When BeCu2Br4 (I-42m, tetragonal) is calculated with PBEsol+D3(BJ), the CBM effective mass is 0.23 mₑ.

When scheelite lutetium orthovanadate ([100], [001] shear strain component = +4.5%) is calculated with r2SCAN, the minimum optical phonon frequency ω_min at the Γ point (imaginary modes negative) is 109.4 cm^-1, the average high-frequency dielectric constant is 4.852 and the orientationally averaged refractive index in the long-wavelength limit is 2.203.

When Nb2CSi (Imm2, orthorhombic) (at the lattice parameters of W2CSi) is calculated with r2SCAN+rVV10+SOC (remark: doubtful: the cells may differ in a second way, such as a distortion that only some of them made, so their differences needn't come from the stated change), the density of states within about 0.2 eV of the Fermi energy is 0.405 states/eV per atom and the average band velocity magnitude at EF is 3.702 10⁵ m/s.

When Cd2Mg2STe3 (P3m1, trigonal) is calculated with PET-OMAD-S (machine-learned potential), the atomic volume is 31.0 Å^3/atom.

We ran r2SCAN on InGaSbAs (Pm, monoclinic) (remark: without LO-TO splitting) and found that its ω_max(Γ) is 232 cm^-1.

When LiNO2 (Imm2, orthorhombic) is calculated with r2SCAN, the heat of formation is -0.97 eV per atom. When LiNO2 (phase not stated) is measured, the formation enthalpy is -372.4 kJ/mol (298 K).

We ran PBEsol on K2NiF4-type Rb2MgF4 (I4/mmm) (+2% uniaxial strain along [100]) and found that its minimum optical phonon frequency ω_min at the Γ point (imaginary modes negative) is 78.38 cm^-1.

When Na3Sr3Zn3BiAs2 (Imm2, orthorhombic) is calculated with r2SCAN (remark: doubtful), the hole effective mass mh* harmonically averaged over directions is 0.226 mₑ.

We ran PBEsol on LiLaTe2 (R-3m) (remark: without LO-TO splitting) and found that its ω_max(Γ) is 206 cm^-1.

When MgZn3Se2Te2 (P3m1, trigonal) (-2.4% (0001) biaxial strain) is calculated with SevenNet-0 (machine-learned potential) (remark: without LO-TO splitting), the ω_max(Γ) is 290 cm^-1.

When CdHgSeTe (Pm, monoclinic) (+1.6% strain along [001], no Poisson relaxation) is calculated with Stillinger-Weber (force field) (remark: without LO-TO splitting), the ω_max(Γ) is 230 cm^-1.

When Mg5SSe4 (Immm) (at 6 GPa) is calculated with DD-RSH-CAM, the calculated minimum vertical band gap is 3.228 eV.

We ran HSE06 on HfNb2Au9 (P-3m1, trigonal) (remark: doubtful: a missing or small moment may come from starting with too little spin, or none) and found that its density of states within about 0.4 eV of the Fermi energy is 1.046 states/eV per atom.

We ran PBEsol on PdAu2Zn2 (R-3m, rhombohedral) and found that its density of states within about 0.2 eV of the Fermi energy is 0.220 states/eV per atom.

We ran HSE12s on RuIrAu2 (I-4m2, tetragonal) and found that its density of states within about 0.2 eV of the Fermi energy is 0.728 states/eV per atom and its average band velocity magnitude at EF is 3.692 10⁵ m/s.

We ran rVV10 on InSe (C2/m) and found that its highest Γ-point phonon frequency of the simulation cell is 211.9 cm^-1.

When ScHf2B6 (P6/mmm, hexagonal) is calculated with r2SCAN, the room-temperature resistivity is 6.0 micro-ohm cm.

We ran PBEsol on B3P2Sb (P-4m2, tetragonal) and found that its heat of formation is -0.06 eV per atom.

When Ca3Sn (Pm-3m, cubic) is calculated with PBEsol, the calculated band gap is 0.00 eV.

We ran PBEsol on SnPbGe2Si8 (P1, triclinic) (+1.2% (010) biaxial strain) and found that its minimum optical phonon frequency ω_min at the Γ point (imaginary modes negative) is 56.09 cm^-1.

When 4H-Ag (P63/mmc) (-1.2% uniaxial strain along [11-20]) is calculated with EAM (force field), the atomic volume is 17.0 Å^3/atom. Measurements on unstrained Ag (P63/mmc) find a volume of 18.04 Å³/atom (diffraction).

We ran r2SCAN on SrCdZn (P4/nmm, tetragonal) and found that its heat of formation is -0.25 eV per atom.

When LaMnSbO6 (P312, trigonal) (-1% (10-10) biaxial strain) is calculated with r2SCAN (remark: without LO-TO splitting), the ω_max(Γ) is 700 cm^-1.

When Hf3VPt4 (I4mm, tetragonal) is calculated with PBEsol (remark: doubtful: the cell and its end members may not have kept one structure), the ΔH_mix relative to HfPt (P4/nmm) and VPt (P4/nmm) is 35.86 meV per atom.

When L12 Pd3Au (Pm-3m) is calculated with PBEsol, the room-temperature resistivity is 6.2 micro-ohm cm.

When Mg2Zn5Se2Te5 (R3m) is calculated with r2SCAN, the ρ_calc is 4.947 g/cc, the mean nearest-neighbor separation is 2.601 angstrom, the a is 4.296 angstrom, the lattice constant c is 73.80 angstrom and the average of the 4 shortest interatomic distances from the Zn site is 2.621 angstrom.

When ordered MgAl1.5In1.5 (C222, orthorhombic) is calculated with PET-OMat-S (machine-learned potential) (remark: doubtful), the ΔH_mix relative to MgIn3 (I4/mmm) and MgAl3 (I4/mmm) is 77.73 meV per atom.

When AcHgO6I (P312, trigonal) is calculated with r2SCAN, the atomic volume is 15.7 Å^3/atom.

We ran rSCAN on CaMgAl (P-62m) and found that its calculated band gap is 0.00 eV.

When Zr4Rh4BiSb3 (P-43m, cubic) is calculated with optB88-vdW, the heat of formation is -0.91 eV per atom.

When Ca4Pt (Pm-3m, cubic) is calculated with LDA, the atomic volume is 32.9 Å^3/atom.

When RbBrF6 (R-3m) (+3% biaxial strain in the (10-10) plane) is calculated with PBEsol, the atomic volume is 17.7 Å^3/atom.